DFT results

## monazite-type anhydrous calcium sulfate, neutral O self-interstitial (O_i), 24 atoms/cell
RS-DDH results
calculated largest E_g near the Fermi energy: 9.462 eV
calculated energy separation between the highest filled and lowest empty states: 9.462 eV

## Ag3RbBr6 in No. 1
DFT (r2SCAN) results
calculated largest E_g near the Fermi energy: 2.246 eV
calculated energy separation between the highest filled and lowest empty states: 0.032 eV

## ordered PbS0.25Se0.5Te0.25 in No. 65, P at the Se position (P_Se), 1 in every 8 substituted
DFT (r2SCAN) results
calculated largest E_g near the Fermi energy: 0.523 eV
calculated energy separation between the highest filled and lowest empty states: 0.000 eV

## ordered Sc0.25In0.5Al0.25N in No. 166
HSEsol results
calculated largest E_g near the Fermi energy: 2.935 eV
calculated energy separation between the highest filled and lowest empty states: 2.935 eV

## ordered MgSiP0.5As1.5 in No. 5, Na at the Mg position (Na_Mg), 1 in every 8 substituted
hybrid DFT (HSE06) results
calculated largest E_g near the Fermi energy: 0.867 eV
calculated energy separation between the highest filled and lowest empty states: 0.678 eV
net spin magnetic moment per cell: 1 Bohr magnetons
highest spin magnetic moment among all atomic sites: 0.252 Bohr magnetons

## ZnSeO3 (zinc selenite) in No. 62, P at the O position (P_O) (1-fold site), doped with 8.33% phosphorus
BEEF-vdW results
remark: doubtful
calculated largest E_g near the Fermi energy: 0.929 eV

## Mg4CdTe5 in Cm, neutral Mg vacancy (site 4 of 4), 30-atom cell
SOGGA results
calculated largest E_g near the Fermi energy: 1.518 eV
calculated energy separation between the highest filled and lowest empty states: 0.000 eV

## AgS2 in No. 9
DD-r²SCANH results
calculated largest E_g near the Fermi energy: 2.830 eV
calculated energy separation between the highest filled and lowest empty states: 2.830 eV

## Rb2As3 in No. 69, neutral As self-interstitial (As_i), 30 atoms/cell
hybrid DFT (HSE06) results
calculated largest E_g near the Fermi energy: 0.870 eV
calculated energy separation between the highest filled and lowest empty states: 0.000 eV

## CoAgF4 in No. 10, Ni at the Co position (Ni_Co), 1 in every 4 substituted
HISS results
remark: doubtful
calculated largest E_g near the Fermi energy: 1.084 eV

## ordered In0.2Ga0.6Al0.2Sb in No. 8
DFT (r2SCAN) results
calculated largest E_g near the Fermi energy: 0.242 eV
calculated energy separation between the highest filled and lowest empty states: 0.242 eV

## Ti3Pb2SrO9 in No. 6, Sn at the Ti position (Sn_Ti) (site 2 of 3), 1 in every 6 substituted
hybrid DFT (HSE06) results
calculated largest E_g near the Fermi energy: 3.503 eV
calculated energy separation between the highest filled and lowest empty states: 3.503 eV

## Sn4Sr4O11 in No. 6
DFT (LDA) results
calculated largest E_g near the Fermi energy: 0.666 eV
calculated energy separation between the highest filled and lowest empty states: 0.000 eV

## wolframite-type scandium orthoniobate, Sb at the Nb position (Sb_Nb), 1 in every 4 substituted
DD-r²SCANH+SOC results
calculated largest E_g near the Fermi energy: 5.775 eV
calculated energy separation between the highest filled and lowest empty states: 5.775 eV
experimental value: ScNbO4 (P2/c): optical gap = 4.8 eV (from a fit with excitons, not a Tauc plot, at room temperature, by diffuse reflectance, on a powder)

## orthorhombic MgSiN2 in Pna21, Au substituting for Si, 25% Au
hybrid DFT (HSE06) results
remark: doubtful: the cells may differ in a second way, such as a distortion that only some of them made, so their differences needn't come from the stated change
calculated largest E_g near the Fermi energy: 2.344 eV
calculated energy separation between the highest filled and lowest empty states: 0.000 eV
net spin magnetic moment per cell: 0.111 Bohr magnetons
highest spin magnetic moment among all atomic sites: 0.032 Bohr magnetons
experimental value: undoped MgSiN2 (wurtzite-type superstructure, orthorhombic, Pna21): band gap = 5.6 eV (powder, X-ray absorption and emission spectroscopy)

## 24R-SiC in R3m
SCAN results
calculated largest E_g near the Fermi energy: 2.080 eV
calculated energy separation between the highest filled and lowest empty states: 2.080 eV
experimental value: band gap = 2.73 eV (24-layer polytype, the lowest indirect exciton gap, at an unstated temperature)

## ordered Cd0.375Zn0.625Te in No. 25, I at the Te position (I_Te) (site 5 of 6), 1 in every 16 substituted
hybrid DFT (HSE06) results
calculated largest E_g near the Fermi energy: 1.716 eV
calculated energy separation between the highest filled and lowest empty states: 0.000 eV

## monoclinic zinc tungsten oxide, Se at the Zn position (Se_Zn), 1 in every 4 substituted
DFT (r2SCAN) results
remark: doubtful
calculated largest E_g near the Fermi energy: 1.878 eV

## AgBaTeF in No. 129
DD-RSH-CAM results
calculated largest E_g near the Fermi energy: 2.998 eV
calculated energy separation between the highest filled and lowest empty states: 2.998 eV

## In6PAs5 in No. 146
hybrid DFT (HSE06) results
calculated largest E_g near the Fermi energy: 0.648 eV
calculated energy separation between the highest filled and lowest empty states: 0.648 eV

## TiSnBa2O6 in No. 225
hybrid DFT (HSE06) results
calculated largest E_g near the Fermi energy: 4.454 eV
calculated energy separation between the highest filled and lowest empty states: 4.454 eV

## Hf3S5Te in P31m
DD-RSH-CAM results
calculated largest E_g near the Fermi energy: 1.562 eV
calculated energy separation between the highest filled and lowest empty states: 1.562 eV

## AuSr8As5 in No. 82, neutral Sr monovacancy (V_Sr) (site 1 of 2), 28 atoms/cell
hybrid DFT (HSE06) results
calculated largest E_g near the Fermi energy: 0.766 eV
calculated energy separation between the highest filled and lowest empty states: 0.221 eV
net spin magnetic moment per cell: 2 Bohr magnetons
highest spin magnetic moment among all atomic sites: 0.484 Bohr magnetons

## Zn5MgSe2Te4 in No. 156, neutral Se on the Te site (Se_Te) (site 4 of 4), 36 atoms/cell
r²SCAN0 results
calculated largest E_g near the Fermi energy: 2.677 eV
calculated energy separation between the highest filled and lowest empty states: 2.677 eV